Simulation summary

Formula & Symmetry & Case & Method & Atomic volume [Å3/atom] & experiment \\
\hline
tetragonal SiS$_{2}$ & - & +1.6% (001) biaxial strain & r²SCAN & 22.7 & unstrained SiS2 (I-42d): volume 21.34 Å³/atom (diffraction) \\
IrAg & P$\bar{6}$m2 & - & PET-OMat-S (machine-learned potential) & 15.9 & - \\
fluorite-type PtSn2 & Fm-3m & - & SCAN & 22.0 & volume 22.19 Å³/atom (diffraction) \\
YCuOS & Pmm2 & at 20 GPa & MACE-MPA-0 (machine-learned potential) & 14.6 & - \\
MnFe6Pt & P4/mmm & -1% uniaxial strain along [110] & GGA-PBEsol & 11.7 & - \\
orthorhombic GeS & - & +3% (100) biaxial strain & LDA & 20.0 & unstrained GeS (Pnma): volume 20.48 Å³/atom (diffraction) \\
Li$_{3}$As & P6$_{3}$/mmc & - & PBEsol+D3 & 15.2 & volume 16.27 Å³/atom (diffraction) \\
SnSiO4 & P21 & at 3 GPa & SevenNet-0 (machine-learned potential) & 13.8 & - \\